Calculated properties

[DFT (PBEsol)] ordered Ta0.5Nb0.5N (Pmm2, #25): distance from Ta to its farthest first-shell neighbor = 2.212 angstrom
[PET-MAD-S 1.6 (machine-learned potential)] ordered Ga0.125Al0.875As0.5Sb0.5 (Cm, #8), +3% biaxial strain in the (100) plane: E_strain = 18.68 meV/atom, average in-plane normal stress (+ tensile, − compressive) = 3.693 GPa
[DFT (PBEsol)] calcium fluoride (Fm-3m, #225), -2% biaxial strain in the (001) plane: volume per atom = 12.9 A^3/atom [observed: unstrained CaF2 (Fm-3m): volume 13.59 Å³/atom (diffraction)]
[PET-OMat-S (machine-learned potential)] CoNiSi (F-43m, #216): volume per atom = 12.8 A^3/atom
[r2SCAN meta-GGA] VCuO4 (Imma, #74), +3% uniaxial strain along [001]: E_strain = 1.207 meV/atom, stress along the uniaxial loading direction (positive for tension) = 1.569 GPa
[DFT (PBEsol)] Pb2HfSnO6 (P4mm, #99), -1% biaxial strain in the (001) plane: volume per atom = 13.7 A^3/atom
[DFT (PBE)] SiGe (P21/m), +2% biaxial strain in the (001) plane (remark: doubtful: the gap is so narrow that the bands may be inverted): electron band mass = 0.14 m₀
[EAM (force field)] FeCo2Cu (P4/mmm): elastic constant C44 = 93.71 GPa, Poisson's ratio from the Hill-averaged bulk and shear moduli = 0.338, longitudinal sound velocity vl (polycrystalline) = 4.975 km s⁻¹, transverse acoustic velocity vT in polycrystalline form = 2.460 km s⁻¹, θD from elastic constants = 364.8 K
[r2SCAN meta-GGA] bismuth phosphide (R3m, #160): computed band-gap energy = 0.20 eV
[PW91] LiLaAg2 (P4/mmm), -0.8% uniaxial strain along [110]: volume per atom = 23.6 A^3/atom
[MACE-MPA-0+D3(BJ) (machine-learned potential)] Ge3Zn5O8 (Pm, #6) (remark: without LO-TO splitting): highest phonon wavenumber at q = 0 (without LO–TO splitting) = 628 1/cm
[DFT-LDA] ScAuNAs (R3m), at 3 GPa: volume per atom = 17.8 A^3/atom
[DFT (PBE)] HfZrC2 (R-3m), +3% biaxial strain in the (0001) plane, other dimensions held: electronic density of states near the Fermi level (within about 0.2 eV) = 0.149 states/eV per atom, E_strain = 38.16 meV/atom, average in-plane normal stress (+ tensile, − compressive) = 14.91 GPa
[HSE06@PBE] SnPtS4 (P2/m, #10), +2% biaxial strain in the (001) plane, other dimensions held (remark: doubtful: the step to a band edge, which was taken from another method's bands, may not hold here): computed band-gap energy = 1.42 eV
[DFT-LDA] PtPd (Pm-3m, #221): volume per atom = 14.6 A^3/atom
[SevenNet-0 (machine-learned potential)] Li2NaAs (Fm-3m): ΔHf = -0.59 eV atom⁻¹